Simulation summary

In the lab, LiPd2Si (Fm-3m) shows a Debye temperature of 230 K (polycrystal, calorimetric, T³ term of the low-temperature heat capacity).
Task: estimate the PBEsol result for LiPd$_2$Si (No. 225).
Answer: elastic stiffness constant C$_{44}$ 83.94 GPa, Poisson's ratio (Hill) 0.366, aggregate compressional wave velocity V$_P$ 5.228 km s⁻¹, polycrystalline shear wave velocity 2.400 km s⁻¹ and θ$_D$ from the mean sound velocity 345.4 K

Experiment gives ZnO (P63mc) a Poisson's ratio of 0.345 (isotropic average of measured elastic constants), a transverse speed of sound of 2.84 km/s (293 K) and a Debye temperature of 440 K (calorimetric, adiabatic calorimetry below 20 K). Experiment gives ZnO (hexagonal, point group 6mm, P63mc) a longitudinal speed of sound of 6400 m/s, or 6.4 km/s (single crystal, extensional mode).
Task: estimate the PBEsol result for B3 ZnO.
Answer: elastic stiffness constant C$_{44}$ 63.00 GPa, Poisson's ratio (Hill) 0.379, aggregate compressional wave velocity V$_P$ 5.887 km s⁻¹, polycrystalline shear wave velocity 2.603 km s⁻¹ and θ$_D$ from the mean sound velocity 384.4 K

In experiments on CdSe (P63mc), the Poisson's ratio is 0.38 (polycrystal, 295 K, from pulse-echo speeds of sound), the longitudinal speed of sound is 3.86 km/s (single crystal, 300 K, piezoelectrically active mode), the transverse speed of sound is 1.622 km/s (polycrystal, 295 K, ultrasonic pulse-echo) and the Debye temperature is 182 K.
Q: What does PBEsol give for zinc-blende CdSe (F-43m)?
A: The elastic stiffness constant C$_{44}$ is 22.47 GPa, the Poisson's ratio (Hill) is 0.363, the aggregate compressional wave velocity V$_P$ is 3.560 km s⁻¹, the polycrystalline shear wave velocity is 1.651 km s⁻¹ and the θ$_D$ from the mean sound velocity is 182.0 K.

Q: What does MACE-MPA-0 (machine-learned potential) give for TaRhAl$_2$ (No. 123)?
A: The elastic stiffness constant C$_{44}$ is 106.7 GPa, the Poisson's ratio (Hill) is 0.353, the aggregate compressional wave velocity V$_P$ is 5.343 km s⁻¹, the polycrystalline shear wave velocity is 2.547 km s⁻¹ and the θ$_D$ from the mean sound velocity is 344.5 K.

Measurements on CdGeO3 (garnet) find a longitudinal speed of sound of 5.77 km/s (polycrystal, sample density 6.50 g/cm3) and a transverse speed of sound of 2.95 km/s (polycrystal, sample density 6.50 g/cm3).
Q: What does PBEsol give for ilmenite-type CdGeO$_3$?
A: The elastic stiffness constant C$_{44}$ is 34.61 GPa, the Poisson's ratio (Hill) is 0.350, the aggregate compressional wave velocity V$_P$ is 5.946 km s⁻¹, the polycrystalline shear wave velocity is 2.853 km s⁻¹ and the θ$_D$ from the mean sound velocity is 424.2 K.

Q: What does PET-OMAD-S (machine-learned potential) give for L10 TiGa?
A: The elastic stiffness constant C$_{44}$ is 99.82 GPa, the Poisson's ratio (Hill) is 0.272, the aggregate compressional wave velocity V$_P$ is 5.505 km s⁻¹, the polycrystalline shear wave velocity is 3.080 km s⁻¹ and the θ$_D$ from the mean sound velocity is 412.9 K.

Q: What does PET-OMAD-S (machine-learned potential) give for SnPb$_2$S$_2$Se (No. 139)?
A: The elastic stiffness constant C$_{44}$ is 10.67 GPa, the Poisson's ratio (Hill) is 0.304, the aggregate compressional wave velocity V$_P$ is 3.413 km s⁻¹, the polycrystalline shear wave velocity is 1.812 km s⁻¹ and the θ$_D$ from the mean sound velocity is 203.8 K.

Q: What does PET-OMAD-S (machine-learned potential) give for CaNi$_2$Si$_2$ (No. 139)?
A: The elastic stiffness constant C$_{44}$ is 68.96 GPa, the Poisson's ratio (Hill) is 0.294, the aggregate compressional wave velocity V$_P$ is 6.091 km s⁻¹, the polycrystalline shear wave velocity is 3.290 km s⁻¹ and the θ$_D$ from the mean sound velocity is 444.4 K.

Q: What does PBEsol give for ordered Zn$_{0.5}$Hg$_{0.5}$Se (No. 156)?
A: The elastic stiffness constant C$_{44}$ is 16.77 GPa, the Poisson's ratio (Hill) is 0.349, the aggregate compressional wave velocity V$_P$ is 3.424 km s⁻¹, the polycrystalline shear wave velocity is 1.650 km s⁻¹ and the θ$_D$ from the mean sound velocity is 187.4 K.

Q: What does LAK give for B2 CdAg?
A: The elastic stiffness constant C$_{44}$ is 40.45 GPa and the Poisson's ratio (Hill) is 0.375.

Task: estimate the PET-OMat-S (machine-learned potential) result for HfMoC (No. 156).
Answer: elastic stiffness constant C$_{44}$ 66.76 GPa, Poisson's ratio (Hill) 0.317, aggregate compressional wave velocity V$_P$ 5.249 km s⁻¹, polycrystalline shear wave velocity 2.719 km s⁻¹ and θ$_D$ from the mean sound velocity 374.4 K

As measured, GeO2 (P42/mnm) at ambient pressure has a C44 of 161.5 GPa (single crystal, ultrasonics). As measured, GeO2 (rutile, P42/mnm) at ambient pressure has a longitudinal speed of sound of 8.56 km/s (298 K) and a transverse speed of sound of 4.9 km/s (298 K). As measured, GeO2 (tetragonal, P42/mnm) at ambient pressure has a Poisson's ratio of 0.26 and a Debye temperature of 870 K.
Q: What does PET-OMAD-S (machine-learned potential) give for rutile GeO$_2$ (No. 136) (at a pressure of 4 GPa)?
A: The elastic stiffness constant C$_{44}$ is 152.2 GPa, the Poisson's ratio (Hill) is 0.287, the aggregate compressional wave velocity V$_P$ is 8.088 km s⁻¹, the polycrystalline shear wave velocity is 4.420 km s⁻¹ and the θ$_D$ from the mean sound velocity is 699.0 K.

Task: estimate the MACE-MPA-0 (machine-learned potential) result for TaWGe4 (P4/mmm).
Answer: elastic stiffness constant C$_{44}$ 109.6 GPa, Poisson's ratio (Hill) 0.239, aggregate compressional wave velocity V$_P$ 5.230 km s⁻¹, polycrystalline shear wave velocity 3.063 km s⁻¹ and θ$_D$ from the mean sound velocity 401.4 K

Q: What does PBEsol give for NaYS$_2$ (No. 166)?
A: The elastic stiffness constant C$_{44}$ is 26.81 GPa, the Poisson's ratio (Hill) is 0.232, the aggregate compressional wave velocity V$_P$ is 5.253 km s⁻¹, the polycrystalline shear wave velocity is 3.104 km s⁻¹ and the θ$_D$ from the mean sound velocity is 364.9 K.

Q: What does PET-OMAD-S (machine-learned potential) give for WHfN$_2$ (No. 187)?
A: The elastic stiffness constant C$_{44}$ is 160.3 GPa, the Poisson's ratio (Hill) is 0.235, the aggregate compressional wave velocity V$_P$ is 5.998 km s⁻¹, the polycrystalline shear wave velocity is 3.529 km s⁻¹ and the θ$_D$ from the mean sound velocity is 527.3 K.

Task: estimate the PET-OMAD-S (machine-learned potential) result for PdMgF$_6$ (No. 148).
Answer: elastic stiffness constant C$_{44}$ 48.07 GPa, Poisson's ratio (Hill) 0.159, aggregate compressional wave velocity V$_P$ 4.170 km s⁻¹, polycrystalline shear wave velocity 2.656 km s⁻¹ and θ$_D$ from the mean sound velocity 376.8 K